| compound | symmetry | case | theory | remark | result | measured |
|---|---|---|---|---|---|---|
| Bi2BrSe | R-3m | - | r2SCAN+rVV10 | - | volume 33.2 Å^3/atom | - |
| InK2NbS4 | I-42m | - | r2SCAN+rVV10 | - | calculated density 3.14 g cm⁻³; decomposition energy ΔEd (compound minus competing phases) 130 meV atom⁻¹; cohesive energy Ec 4.12 eV per atom | - |
| hexagonal B2Nb | - | - | PBEsol | - | phonon-limited electrical resistivity at 300 K in the lowest-resistivity direction 8.37 μΩ·cm; electrical resistivity anisotropy ratio (max/min) 1.03; ρ(300 K) for 8 nm × 8 nm wire 15.7 μΩ·cm | - |
| AuCu3-type YSn3 | Pm-3m | - | anisotropic Eliashberg theory in r2SCAN | - | r2SCAN superconducting critical temperature from the anisotropic Eliashberg equations 7.6 K | - |
| BaHfO6Pb2 | R3 | - | HSE06 | - | ΔHf -2.13 eV per atom | - |
| BH4K | P63mc | - | HSE06 | - | computed smallest valence-to-conduction band separation at the same k-point 8.08 eV | - |
| As4Ba3Pb6S15 | R3m | - | r2SCAN+rVV10 | - | volume 26.6 Å^3/atom | - |
| HgSnP2Se6 | P-1 | - | r2SCANh | - | computed smallest valence-to-conduction band separation at the same k-point 2.15 eV; calculated density 5.13 g cm⁻³ | - |
| LiN2NiZr | P3m1 | no spin | r2SCAN | - | computed band gap Eg 0.00 eV | - |
| LiTaN2 | I41/amd | - | r2SCAN | - | ΔHf -1.28 eV per atom | - |
| scheelite-type BiF4Li | - | - | r2SCAN+rVV10 | - | volume 12.8 Å^3/atom | volume 13.25 Å³/atom (diffraction) |
| ScCrSe2S | P-1 | - | r2SCAN | - | maximum local moment m_max 2.84 μ_B; Js 0.33 T; ferromagnetic stabilization energy relative to the lowest competing magnetic order 7.1 meV per magnetic atom | - |
| AsI2Sc3Se2 | Immm | - | a calculation of effective masses (r2SCAN on HSE06+D3's structure, without spin-orbit coupling) | - | smallest principal effective mass of holes 0.18 m₀; hole effective mass in the heaviest direction 1.25 m₀; VB1–VB2 splitting at the VBM 0.07 eV; smallest splitting between the lowest and next conduction bands near the conduction band minimum 0.15 eV; minimum VB1–VB2 splitting over states near the VBM 0.02 eV; larger of the average electron and hole effective masses in r2SCAN 0.60 m₀ | - |
| BO3Pr | Pnma | temperature: 300 | Boltzmann equation in r2SCAN | - | κl,avg (300 K, phonon BTE, r2SCAN) 4.32 W/(m K); lattice thermal conductivity along the least conductive direction at 300 K (r2SCAN) 4.20 W/(m K); maximum-to-minimum directional phonon thermal conductivity ratio at 300 K from the r²SCAN functional 1.1; average frequency-normalised phonon broadening at 300 K at the r2SCAN level 2.5 %; coherence fraction κC/(κP + κC) at 300 K from r2SCAN BTE calculations 8 % | - |
| GeNi6Te2 | I4mm | - | r2SCAN | - | calculated density 8.72 g cm⁻³; decomposition energy ΔEd (compound minus competing phases) 50 meV atom⁻¹; cohesive energy Ec 4.21 eV per atom; total DOS at the Fermi energy 0.56 per eV per atom | - |
| Be6F30GeK8Li6 | Pm-3 | - | r2SCAN+rVV10 | - | ΔHf -3.28 eV per atom | - |
| UPt4Ge12 | Im-3 | - | r2SCAN | the magnetic order is undecided | maximum local moment m_max 2.60 μ_B; Js 0.08 T; spin polarization ratio at the Fermi energy (absolute value) 6 %; ferromagnetic stabilization energy relative to the lowest competing magnetic order 4 meV per magnetic atom | - |
| LuSSi | P4/nmm | - | r2SCAN | - | magnetization M 0.00 μB/atom | - |
| AgAu2I3 | C2221 | - | r2SCAN+rVV10 | - | calculated density 7.43 g cm⁻³; cohesive energy Ec 2.58 eV per atom | - |
| LaN2OTa | C2 | - | r2SCAN, of the electrons alone, at long wavelengths | - | n 2.990; linear birefringence 0.289 | - |
| TcOs2 | P63/mmc | - | r2SCAN | - | volume 14.1 Å^3/atom | - |
| LiZn2Al | Pmmn | - | r2SCAN | - | ΔHf -0.16 eV per atom | - |
| P2Ta | C2/m | - | r2SCAN+rVV10 | - | computed band gap Eg 0.00 eV | - |
| AgCa2Pd2 | Immm | - | phonons alone in r2SCAN, at 300 K | - | electron mean free path λ at 300 K (r2SCAN) 25.2 nm | - |